PBE predicts that rock-salt ZnS has an average volume per atom of 16.6 Å³/atom. In experiments on ZnS (16-layer polytype, P63mc), the volume is 19.78 Å³/atom (diffraction).
r2SCAN predicts that Ta2ScLaO8 [Cm, monoclinic] (remark: doubtful: it includes the strain energy of another functional's geometry) has a heat of formation of -3.41 eV per atom.
PBE predicts that W4Ti [C2/m, monoclinic] (ε_[010] = -2.25%, uniaxial) has a density of states within about 0.2 eV of the Fermi energy of 0.618 states/eV per atom, an elastic strain energy of 7.421 meV/atom and a longitudinal stress in uniaxial tension (+) or compression (−) of -6.491 GPa.
PBE gives TaYO4 [P2_1, monoclinic] ((001)-plane biaxial strain: +1.6%) (remark: doubtful: it includes the strain energy of another functional's geometry) an elastic strain energy of -1.952 meV/atom.
RPBE gives an ultrathin sheet of InBiMnTe4 a calculated electronic band gap of 0.00 eV.
r2SCAN gives ScInN2 [R-3m] (-2.4% biaxial strain in the (0001) plane) a calculated direct gap Eg,dir of 3.166 eV.
HSE06 gives wurtzite CdSe a calculated direct gap Eg,dir of 1.169 eV. As measured, it has a band gap of 1.7 eV (300 K).
PBE gives rock-salt CsCl [Fm-3m, cubic] an average volume per atom of 44.2 Å³/atom. Experimentally, it has a volume of 43.24 Å³/atom (diffraction).
PBEsol gives ErScAuGa [F-43m] an average volume per atom of 20.4 Å³/atom.
LDA predicts that MnP-type NiSi [Pnma] (+2.4% uniaxial strain along [001]) has a density of states within about 0.2 eV of the Fermi energy of 0.282 states/eV per atom, an elastic strain energy of 2.471 meV/atom and a longitudinal stress in uniaxial tension (+) or compression (−) of 2.981 GPa.
r2SCAN gives In3AlSb4 [Cm] (Cm order with 33% unlike pairs) a calculated electronic band gap of 0.43 eV.
PBE0 gives Sn2CSi5 [Cmm2, orthorhombic] (pressurized to 4 GPa) (remark: doubtful: the k-points may have missed a band edge, or a crossing of bands) a calculated electronic band gap of 0.43 eV.
AM05 predicts that AlGaCo2 [P4/mmm, tetragonal] ((110)-plane biaxial strain: +2%) (remark: without LO-TO splitting) has a highest optical phonon frequency at Γ of 357 cm-1.
PBEsol predicts that SnSiO4 [P21/c] (-2.4% biaxial strain in the (001) plane) has a directional harmonic mean hole mass ⟨1/mh*⟩⁻¹ of 1.375 m_0, an elastic strain energy of 16.00 meV/atom and a mean in-plane normal stress in the tension-positive convention of -10.88 GPa.
SevenNet-0+D3(BJ) (machine-learned potential) predicts that HfGeO4 [C2/m, monoclinic] has a Hill shear modulus of 34.40 GPa, a Hill-averaged Young's modulus of 95.68 GPa, a Voigt-Reuss-Hill Poisson ratio ν_VRH of 0.391, a longitudinal sound velocity vl (polycrystalline) of 5.321 km s⁻¹, a shear sound speed (polycrystalline) of 2.255 km s⁻¹ and a Debye temperature (elastic) of 323.7 K.
HSE06@PBE predicts that Cs3BrI2 [C2/m] (+2% biaxial strain in the (010) plane) has a calculated electronic band gap of 4.78 eV.
r2SCAN gives La [Im-3m] (at 2 GPa) an a of 4.157 Å, a ρ of 6.421 g/cm3, a mean nearest-neighbour distance of 3.600 Å, a d_min(La–first shell) of 3.600 Å, a longest La–X distance (X = first-shell neighbor) of 3.600 Å and a volumetric change of -6.811 %. As measured, La (γ (bcc), Im-3m) at ambient pressure has a = 4.26 Å (above 865 °C). As measured, La (γ, Im-3m) at ambient pressure has a density of 5.97 g/cm³ (higher allotrope, not at 20 C).
WC predicts that GaAuO2 [P6_3/mmc, hexagonal] has a calculated electronic band gap of 0.00 eV.
LAK gives monoclinic Nb6C5 [C2/m, monoclinic] an average volume per atom of 12.7 Å³/atom. When Nb6C5 (C2/m) is measured, the volume is 12.00 Å³/atom (diffraction).
PBE+D3 gives InGaAsSb [P3m1] (-1.2% biaxial strain in the (0001) plane) a density of states within about 0.2 eV of the Fermi energy of 0.125 states/eV per atom.
PBEsol predicts that Nb2CN [R-3m, rhombohedral] ((10-10)-plane biaxial strain: +0.75%) has an a of 3.122 Å, a unit cell dimension c of 15.45 Å, a ρ of 8.043 g/cm3, a mean nearest-neighbour distance of 2.188 Å, a d_min(N–first shell) of 2.267 Å and a longest N–X distance (X = first-shell neighbor) of 2.279 Å.
PBEsol predicts that Nb3HfN4 [Pm-3m, cubic] has a density of states within about 0.2 eV of the Fermi energy of 0.457 states/eV per atom.
LAK gives In2AlP3 [P-3m1] (P3m1 order with 33% unlike pairs) a density of states within about 0.4 eV of the Fermi energy of 0.332 states/eV per atom.
PBE predicts that NaC [I4_1/acd, tetragonal] (+2.25% biaxial strain in (001), no Poisson relaxation) has a mean nearest-neighbour distance of 1.959 Å, a d_min(C–first shell) of 1.265 Å and a longest C–X distance (X = first-shell neighbor) of 1.265 Å.
PBE+D3(BJ) gives Al2SeS [P-6m2, hexagonal] a ρ of 2.990 g/cm3, a mean nearest-neighbour distance of 2.382 Å, an a of 3.637 Å, a unit cell dimension c of 15.99 Å and a mean Al-site bond distance (CN = 4) of 2.428 Å.
PET-OMat-S (machine-learned potential) gives W5Ta [Cmmm] an average volume per atom of 16.5 Å³/atom.
PBEsol predicts that LuLaO3 [P3m1, trigonal] has a Hill shear modulus of 30.28 GPa, a Hill-averaged Young's modulus of 84.61 GPa, a C11 of 225.1 GPa, a C12 of 157.6 GPa and a C13 of 90.86 GPa.
LDA gives orthorhombic ZnGeN2 [Pna2_1, orthorhombic] (+4.5% biaxial strain in (001), no Poisson relaxation) a directional harmonic mean hole mass ⟨1/mh*⟩⁻¹ of 0.366 m_0, an elastic strain energy of 59.04 meV/atom and a mean in-plane normal stress in the tension-positive convention of 16.94 GPa.
PBE+D3(BJ) predicts that anti-Ruddlesden-Popper Ba4Sb2O (ε_[110] = -1.5%, uniaxial) has an average volume per atom of 35.2 Å³/atom. Experimentally, unstrained Ba4Sb2O (I4/mmm) has a volume of 33.55 Å³/atom (diffraction).
r2SCAN+D3(BJ) predicts that Cd3Al2Pb3C2 [P-6m2] (at 3 GPa) has a density of states within about 0.2 eV of the Fermi energy of 0.413 states/eV per atom.
revPBE+D3(BJ) gives GaAl3O6 [R32] (remark: doubtful: it includes the strain energy of another functional's geometry) an E − E(R3 ordering) of 10.14 meV/atom.
PBE gives TiSi2O6 [C2] (on the lattice of Si2GeO6) a directional harmonic mean hole mass ⟨1/mh*⟩⁻¹ of 2.041 m_0.